First-principles data

## Bi2Te2Se (R-3m)
GFN1-xTB (tight binding) results
volume: 28 Å³/atom

## zinc silicon nitride (R3m)
HSE06@PBE results
theoretical smallest direct gap: 2.057 eV

## ordered Si0.125Ge0.875 (P3m1)
GFN1-xTB (tight binding) results
bulk modulus: 70 GPa

## IrPtS2Te2 (Cm), +1.5% biaxial strain in the (001) plane
LDA results
density of states within about 0.2 eV of the Fermi level: 0.291 states/eV per atom
energy relative to the unstrained cell: 3.309 meV/atom
mean in-plane stress, positive in tension: 1.701 GPa

## rock-salt indium monoarsenide (Fm-3m), -1.6% [110] uniaxial strain
GFN1-xTB (tight binding) results
energy relative to the unstrained cell: -0.374 meV/atom
uniaxial stress, positive in tension: 0.187 GPa

## 3R-MoSSe
HSE06@PBE results
theoretical band gap: 1.1 eV
experiment: MoSSe (P3m1): band gap = 1.96 eV (film, 1 layer, 13 K, scanning tunnelling spectroscopy)

## zinc(II) sulfate (I-4)
GGA-PBE results
electron effective mass: 0.59 m_e

## tin(II) oxide, 2D sheet, uniaxially strained by +4% along a shortest lattice vector
GGA-PBEsol results
mean distance to the nearest neighbour: 2.208 Å
height between the outermost atoms: 2.353 Å
shortest distance from O to its first shell of neighbours: 2.208 Å
longest distance from O to its first shell of neighbours: 2.248 Å
transverse strain in the plane: -4.241 %

## FeGa2 (P4/mmm)
r²SCAN results
magnetic moment: 0.8 μB/atom

## CaCdZn2O4 (Amm2), +3% biaxial strain parallel to (010), zero out-of-plane strain
r²SCAN results
theoretical band gap: 1.1 eV

## Ag2SnCl6 (P4/mnc)
MACE-MPA-0 (machine-learned potential) results
highest zone-centre vibration of the computed cell: 343.9 cm⁻¹

## cubic SrTiO3 (Pm-3m)
LDA results
remark: doubtful: it includes the strain energy of another functional's geometry
formation energy: -3.6 eV/atom
experiment: formation enthalpy = -398.9 kcal/mol

## GeAs2S2Te2 (Cm), at 2 GPa
GGA-PBEsol results
lattice constant a: 12.54 Å
lattice constant b: 5.439 Å
lattice constant c: 10.97 Å
density: 5.378 g/cm³
mean distance to the nearest neighbour: 2.447 Å
shortest distance from As to its first shell of neighbours: 2.221 Å

## Hf2TiNiSi4 (Pm), shear strain of +3.6% between the [100] and [010] directions
optB88-vdW results
density of states within about 0.2 eV of the Fermi level: 0.567 states/eV per atom

## FeCoNi2 (Pmm2), +1% uniaxial deformation along [001], cell otherwise fixed
GGA-PBE results
density of states within about 0.2 eV of the Fermi level: 1.031 states/eV per atom
mean Fermi velocity: 2.627 10⁵ m/s
spin polarisation near the Fermi level: -70.31 %
largest spin moment on one atom: 2.792 μB
energy relative to the unstrained cell: 1.097 meV/atom
uniaxial stress, positive in tension: 3.196 GPa

## Na4AgAlSn2 (C2/m)
r²SCAN results
remark: doubtful: it includes the strain energy of another functional's geometry
formation energy: -0.2 eV/atom

## RuMn (Pm-3m)
GGA-PBE results
remark: without LO-TO splitting
highest zone-center phonon: 220 cm-1

## Cr3Hf2ZrN6 (Amm2)
PET-OMat-S (machine-learned potential) results
formation energy: -1.1 eV/atom

## tetragonal perovskite lead(II) titanate, biaxially strained by +3.6% in the (100) plane
GW (G0W0 from PBE) results
theoretical smallest direct gap: 3.968 eV

## ordered In0.5Ga0.5N (P3m1), shear strain of +2.4% between the [0001] and [1-100] directions
LDA results
electron effective mass: 0.07 m_e

## GaAl2As3 (P3m1)
PBE0 results
theoretical band gap: 2.6 eV

## α-trigermanium tetranitride
GGA-PBE results
formation energy: 0.0 eV/atom
experiment: Ge3N4 (phase not stated): formation enthalpy = -65.3 kJ/mol (298 K)

## InGaNAs (P3m1), biaxially strained by +0.8% in the (0001) plane
GGA-PBEsol results
remark: doubtful
energy relative to the unstrained cell: 0.745 meV/atom

## HfTa2TiSi4 (R3m)
MACE-MPA-0 (machine-learned potential) results
remark: without LO-TO splitting
highest zone-center phonon: 353 cm-1

## rock-salt argentous fluoride
GGA-PBEsol results
density: 7.255 g/cm³
mean distance to the nearest neighbour: 2.440 Å
lattice constant a: 4.879 Å
mean distance from the Ag site to its 6 nearest neighbours: 2.440 Å
experiment: density = 7.076 g/cm³ (rock salt (B1)), a = 4.92 Å (cF8)

## cubic Laves phase Au2Na, +1.5% [110] uniaxial strain
AM05 results
theoretical band gap: 0.0 eV

## ScRh6C2Se2 (Pm), biaxially strained by +2% in the (010) plane
PET-MAD-S 1.6 (machine-learned potential) results
energy relative to the unstrained cell: 4.926 meV/atom
mean in-plane stress, positive in tension: 2.672 GPa

## LuScTa2Se8 (Cm)
GGA-PBEsol results
remark: doubtful: it includes the strain energy of another functional's geometry
formation energy: -0.9 eV/atom

## β-disodium disulfide, -0.5% [0001] uniaxial strain
HSE results
theoretical smallest direct gap: 2.391 eV

## 4H-elemental silicon (P63/mmc)
CHGNet 0.3.0 (machine-learned potential) results
volume: 20 Å³/atom
experiment: Si (Fd-3m): volume = 20.02 Å³/atom (diffraction)

## NaCuSe (P4/nmm), +2.4% uniaxial deformation along [110], cell otherwise fixed
GGA-PBEsol results
theoretical band gap: 0.0 eV

## ordered MgI1.25Br0.75, 2D sheet
HSE06@PBE results
theoretical smallest direct gap: 4.700 eV